{"compound": "W2Mo2GeSi7", "space_group": "P4mm", "method": "revTPSS", "remark": "doubtful: it includes the strain energy of another functional's geometry", "ΔH_f [eV per atom]": -0.5}
{"compound": "HfTe2", "space_group": "P-3m1, No. 164", "method": "PBE+D3(BJ)", "volume per atom [Å3/atom]": 29}
{"compound": "Fe3Li3O8Pd", "space_group": "R-3m, No. 166", "method": "AM05+U", "total magnetic moment per atom [Bohr magnetons per atom]": 1.0}
{"compound": "LiRu2CuO6", "space_group": "R32", "method": "MACE-MPA-0 (machine-learned potential)", "remark": "without LO-TO splitting", "maximum zone-center phonon frequency (no LO-TO splitting) [1/cm]": 627}
{"compound": "Hf3ZrN2", "space_group": "Amm2", "system": "at 5 GPa", "method": "PBEsol", "volume per atom [Å3/atom]": 15}
{"compound": "ClLaTe", "space_group": "P4/nmm, No. 129", "method": "SCAN", "volume per atom [Å3/atom]": 29}
{"compound": "ordered Ge0.1Si0.9", "space_group": "Cm, No. 8", "method": "Tersoff (force field)", "remark": "without LO-TO splitting", "maximum zone-center phonon frequency (no LO-TO splitting) [1/cm]": 532}
{"compound": "Te2Zr", "space_group": "Pa-3, No. 205", "method": "r²SCAN", "ρ_calc [g/cm^3]": 6.264, "mean NN distance [Å]": 2.937, "length of lattice vector a [Å]": 7.162, "mean bond length between the Zr site and its 6 nearest neighbours [Å]": 2.937, "measured": "Te2Zr (P-3m1): density 6.38 g/cm³"}
{"compound": "ordered PbS0.5Se0.5", "space_group": "P4mm, No. 99", "method": "WC", "remark": "doubtful: it includes the strain energy of another functional's geometry", "E − E(P4/nmm) [meV per atom]": 3.06}
{"compound": "In2PAs", "space_group": "P3m1", "system": "-1% uniaxial strain along [0001]", "method": "PBEsol", "volume per atom [Å3/atom]": 27}
{"compound": "ordered KCl0.8I0.2", "space_group": "P4/mmm, No. 123", "method": "PBE", "minimum optical phonon frequency ω_min at the Γ point (imaginary modes negative) [1/cm]": -36.43}
{"compound": "AlAsPTl", "space_group": "P3m1, No. 156", "method": "r²SCAN", "volume per atom [Å3/atom]": 25}
{"compound": "InLa2O6Sc", "space_group": "P21/c, No. 14", "system": "+2.4% equibiaxial strain in (001)", "method": "MACE-MPA-0 (machine-learned potential)", "strain energy per atom [meV per atom]": 11.86, "average in-plane stress (σ_xx + σ_yy)/2 (tensile > 0) [GPa]": 5.499}
{"compound": "ordered GaP0.5As0.5", "space_group": "P3m1, No. 156", "system": "17% unlike-species pairs, P3m1 ordering", "method": "PET-OMat-S+D3(BJ) (machine-learned potential)", "ΔH_f [eV per atom]": -0.3}
{"compound": "CaCdCo4O8", "space_group": "F-43m, No. 216", "system": "pressure: 10 GPa", "method": "PBE", "volume per atom [Å3/atom]": 10}
{"compound": "MoRu", "space_group": "P-6m2, No. 187", "system": "-2% uniaxial deformation along [11-20]", "method": "r²SCAN", "density of electronic states g(E) within roughly 0.2 eV on either side of the Fermi level [states/eV per atom]": 0.798, "average electron speed at the Fermi level [10⁵ m/s]": 5.471}
{"compound": "matlockite-type BiClO", "system": "+1% uniaxial deformation along [001]", "method": "r2SCAN+D4", "strain energy per atom [meV per atom]": 0.106, "applied uniaxial stress (σ > 0 for tension) [GPa]": 0.374}
{"compound": "Hg2O3Te", "space_group": "Pma2, No. 28", "method": "PBE", "remark": "doubtful: it includes the strain energy of another functional's geometry", "ΔH_f [eV per atom]": -0.5}
{"compound": "NiSiTa", "space_group": "F-43m, No. 216", "method": "optB88-vdW", "elastic stiffness coefficient c44 [GPa]": 70.33, "Poisson's ratio (Hill)": 0.338, "polycrystalline longitudinal elastic wave velocity v_l [km s⁻¹]": 5.314, "transverse elastic wave velocity in the polycrystal [km s⁻¹]": 2.631, "Debye characteristic temperature from elastic data [K]": 355.0}
{"compound": "InAlO3", "space_group": "P63/mmc", "system": "+2% biaxial strain in the (10-10) plane", "method": "r²SCAN", "minimum optical phonon frequency ω_min at the Γ point (imaginary modes negative) [1/cm]": 92.03}
{"compound": "beta-BeO", "system": "+2% biaxial (001) strain at constant perpendicular cell length", "method": "PBE", "minimum optical phonon frequency ω_min at the Γ point (imaginary modes negative) [1/cm]": 197.0, "direction-averaged optical dielectric constant": 3.027, "measured": "unstrained BeO (wurtzite, P63mc): electronic permittivity 2.95"}
{"compound": "Co3Ni4Pd8Pt", "space_group": "R3m, No. 160", "system": "pressure: 16 GPa", "method": "r²SCAN", "density of electronic states g(E) within roughly 0.4 eV on either side of the Fermi level [states/eV per atom]": 0.976, "spin polarisation near the Fermi level [%]": -56.63, "maximum site-projected spin moment [μB]": 2.131}
{"compound": "Si4TaW", "space_group": "Cmmm, No. 65", "system": "-1.5% uniaxial deformation along [001]", "method": "r²SCAN", "volume per atom [Å3/atom]": 14}
{"compound": "GeNiPtSi", "space_group": "Pm, No. 6", "method": "RPBE", "density of electronic states g(E) within roughly 0.2 eV on either side of the Fermi level [states/eV per atom]": 0.360}
{"compound": "HfS4Sn", "space_group": "P21/m, No. 11", "method": "PBEsol", "arithmetic mean of the Voigt and Reuss shear moduli [GPa]": 24.29, "Hill-averaged Young's modulus [GPa]": 64.39}
{"compound": "beta-MoSi2", "space_group": "P6222, No. 180", "method": "r²SCAN", "elastic stiffness coefficient c33 [GPa]": 447.4, "elastic stiffness coefficient c44 [GPa]": 155.8, "Poisson's ratio (Hill)": 0.203, "polycrystalline longitudinal elastic wave velocity v_l [km s⁻¹]": 8.351, "transverse elastic wave velocity in the polycrystal [km s⁻¹]": 5.096, "Debye characteristic temperature from elastic data [K]": 706.9, "measured": "MoSi2 (I4/mmm): Debye temperature 684 K; MoSi2 (tetragonal, I4/mmm): Poisson's ratio 0.165 (298 K, about 95% dense, 5.966 g/cc)"}
{"compound": "MoPt", "space_group": "P4/mmm, No. 123", "method": "EAM (force field)", "remark": "without LO-TO splitting", "maximum zone-center phonon frequency (no LO-TO splitting) [1/cm]": 175}
{"compound": "MnFeSb", "space_group": "P4/nmm", "system": "on the lattice of MnFeAs", "method": "PBE", "density of electronic states g(E) within roughly 0.4 eV on either side of the Fermi level [states/eV per atom]": 0.936, "maximum site-projected spin moment [μB]": 2.452}
{"compound": "rock-salt BrNa", "space_group": "Fm-3m, No. 225", "method": "GLLB-SC", "theoretical band-gap energy [eV]": 7.9, "measured": "band gap 7.5 eV (NaCl structure, approximate value)"}
{"compound": "chalcopyrite MgN2Si", "system": "+1.6% uniaxial deformation along [001]", "method": "vdW-DF-cx", "theoretical band-gap energy [eV]": 3.4, "measured": "unstrained MgN2Si (wurtzite-type superstructure, orthorhombic, Pna21): band gap 5.6 eV (powder, X-ray absorption and emission spectroscopy)"}
{"compound": "ScBN2", "space_group": "P-6m2", "method": "r2SCAN+rVV10", "remark": "doubtful: two programs disagree under rev-vdW-DF2", "c-axis lattice parameter [Å]": 6.704}
{"compound": "ordered Sn0.1Si0.4Ge0.5", "space_group": "I-4, No. 82", "method": "PET-MAD-S 1.6 (machine-learned potential)", "arithmetic mean of the Voigt and Reuss shear moduli [GPa]": 42.63, "Hill-averaged Young's modulus [GPa]": 106.8, "elastic stiffness coefficient c11 [GPa]": 120.5, "elastic stiffness coefficient c12 [GPa]": 43.80, "elastic stiffness coefficient c13 [GPa]": 51.22, "elastic stiffness coefficient c33 [GPa]": 114.9}